Al2PSb (P-4m2), +1% biaxial strain in the (110) plane; MACE-MPA-0 (machine-learned potential); atomic volume: 25.0 A^3/atom
open-framework Si (Si24), +0.8% uniaxial strain along [010]; DFT (LDA); atomic volume: 21.3 A^3/atom; vs measured: unstrained Si (Fd-3m): volume 20.02 Å³/atom (298 K, diffraction)
RuNiAg$_{2}$ (Fm$\bar{3}$m); PET-OMat-S (machine-learned potential); lowest zone-center optical phonon frequency (negative if imaginary): 109.6 cm-1
Mg$_{3}$ZnS$_{4}$ (R$\bar{3}$m); DFT (PBEsol); mass per unit volume: 3.258 g/cm3; mean nearest-neighbour distance: 2.561 Å; a-axis length: 3.637 Å; c-axis length: 35.58 Å; mean distance between the sulfur site and the 6 closest atoms: 2.570 Å
InAl$_{3}$N$_{4}$ (P3m1), at 4 GPa; MS2; calculated smallest direct gap: 1.566 eV
Sc$_{2}$ZnTiO$_{6}$ (R$\bar{3}$); DFT (PBEsol); atomic volume: 11.1 A^3/atom
cubic CaGeO$_{3}$ perovskite; DFT (r2SCAN); atomic volume: 10.4 A^3/atom; vs measured: CaGeO3 (Pnma): volume 10.32 Å³/atom (diffraction)
YAg$_{2}$Zn$_{2}$ (I4/mmm), -1.2% biaxial strain in the (110) plane; DFT (LDA); mean density of states in a window of roughly ±0.2 eV centred on E$_{F}$: 0.549 states/eV per atom
Ti4NiPd (P4/mmm); HSE03; calculated band gap: 0.00 eV
In$_{5}$As$_{4}$Sb (R3m), +0.75% uniaxial strain along [11-20]; DFT (r2SCAN) (remark: without LO-TO splitting); maximum zone-center phonon frequency (no LO-TO splitting): 223 cm-1
Ba$_{3}$Ta$_{2}$O$_{8}$ (R$\bar{3}$m); DFT (r2SCAN) (remark: doubtful); harmonic average of the effective mass of holes over crystal directions: 3.488 m_e
NbCrCo (Imma), at 12 GPa; optB88-vdW; calculated band gap: 0.00 eV
Pb2ZrNbO6 (R3m); SOGGA; mean density of states in a window of roughly ±0.2 eV centred on E$_{F}$: 0.388 states/eV per atom
1T-HfSe$_{2}$ (P$\bar{3}$m1), at 1 GPa; r2SCAN+D3(BJ); lowest zone-center optical phonon frequency (negative if imaginary): 108.5 cm-1; mean phonon thermal conductivity κ$_{ph}$ at a temperature of 300 K: 9.398 W/m·K; κ$_{L}$ perpendicular to c at room temperature: 12.56 W/m·K; c-axis phonon thermal conductivity κ$_{ph}$ at room temperature: 3.072 W/m·K; orientation-averaged phonon thermal conductivity at room temperature for isotopically pure material: 9.525 W/m·K
ScZn$_{4}$Al (F$\bar{4}$3m); SevenNet-0 (machine-learned potential); atomic volume: 16.1 A^3/atom
Mo$_{8}$FeW (P$\bar{1}$); DFT (PBEsol) (remark: not the ground state); atomic volume: 15.0 A^3/atom